Simulation summary

compound	symmetry	case	functional	computed Eg [eV]	experiment
SnO2	P3_221, trigonal	-	HSE06	3.4	SnO2 (tetragonal, P42/mnm): band gap = 3.6 eV
AuCdSn2	P-3m1, trigonal	-	PBEsol	0.0	-
double perovskite Ca2ZnWO6	-	-	HSE06	4.4	-
ordered Sn0.5Si0.5O2	Cmmm, orthorhombic	(010) facet, 16.1 Å film	HSE06@PBE	3.4	-
rock-salt CaSe	Fm-3m, cubic	(001) facet, 14.7 Å film	r2SCAN	2.5	bulk CaSe (NaCl type, Fm-3m): band gap = 3.85 eV (single crystal, 2 K, indirect, X conduction band to Gamma valence band)
NaAuTe	P63/mmc	-	PBE+D4	0.0	-
zinc-blende AlP	F-43m	(110) surface, 15.6 Å film	PBEsol	1.2	bulk AlP (F-43m): band gap = 2.42 eV (298 K)
RhPd	-	(110) film, about 8 Å thick ({100} on the underlying cubic axes), with Fe for the outermost Pd	PBE	0.0	-
Ruddlesden-Popper Ba2PbO4	I4/mmm, tetragonal	(001) facet, 19.9 Å film	PBEsol	1.4	bulk Ba2PbO4 (I4/mmm): band gap = 1.45 eV (powder, diffuse reflectance)
ordered Zr0.5Ti0.5O2	Pmn2_1, orthorhombic	(100) facet, 5.8 Å film	HSE06	5.8	bulk Zr0.5Ti0.5O2 (alloy, Pbcn): band gap = 3.65 eV (diffuse reflectance at room temperature)
MoSeTe	P-3m1, trigonal	sheet, 2 layers	PBE+D3(BJ)	1.0	-
Mo5Se7Te3	Cm	-	HSE06@PBE	1.1	-
TiSi	Cmmm, orthorhombic	-	PBE+rVV10L	0.0	TiSi (Pnma): band gap = 0 eV (metallic, no gap)
ordered CuHg0.5Zn0.5	Pmmm, orthorhombic	(110) facet, 6.4 Å film	PBE	0.0	-
K4I2BrCl	I4/mmm, tetragonal	-	PBE0	5.4	-
Ge3Si3N8	Pm	-	HSE06@PBE	4.6	-
ordered Hf0.5Ti0.5C	R-3m, rhombohedral	(11-20) facet, 6.3 Å film	LDA	0.0	-
Pb3Sn2S5	C2/m, monoclinic	(010) facet, 5.8 Å film	PBE0@PBE	3.0	-
TaTe4	P4/mcc	-	PBE0	0.0	band gap = 0 eV (metallic, no gap)
antifluorite Mg2Si	-	(111) facet, 14.6 Å film	HSE06@PBE	0.9	bulk Mg2Si (Fm-3m): band gap = 0.77 eV (extrapolated to 0 K)
CdHg2Te3	-	(010) film, about 14 Å thick ({110} on the underlying cubic axes), with Se for the outermost Te	RPBE	0.4	-
CdCl2	R-3m, rhombohedral	sheet, 5 layers	PBEsol+D3(BJ)	3.4	bulk CdCl2 (R-3m): band gap = 6.4 eV (single crystal, near-normal-incidence reflectance)
ordered AlAs0.5Sb0.5	R3m, rhombohedral	(11-20) facet, 10.6 Å film	PBEsol	0.5	-
ZrPtS2Te2	Pm, monoclinic	sheet, 1 layer	LDA	0.0	-
GeBiSbTe4	R3m	sheet, 2 layers	PBEsol	0.5	bulk GeBiSbTe4 (trigonal, R-3m): band gap = 0.2 eV
omega-phase Ti	-	(10-10) facet, 6.6 Å film	PBE	0.0	bulk Ti (P63/mmc): band gap = 0 eV (a metal, no gap)
GaAlN2	P3m1	(11-20) surface, 9.4 Å film	HSE06	3.6	-
BaPb	Cmcm, orthorhombic	(010) facet, 6.5 Å film	PBE	0.0	-
Cs2PtC2	P-3m1, trigonal	(11-20) facet, 5.8 Å film	HSE06@PBE	1.2	-
ordered BaSe0.5S0.5	P4/mmm, tetragonal	-	GW (G₀W₀@PBE)	3.2	-
Rh2O3(II)-type Al2O3	-	(100) facet, 10.6 Å film	HSE06	5.6	bulk Al2O3 (phase not stated): band gap = 8.8 eV (direct)
LaYTa2O8	C2, monoclinic	-	r2SCAN	4.6	-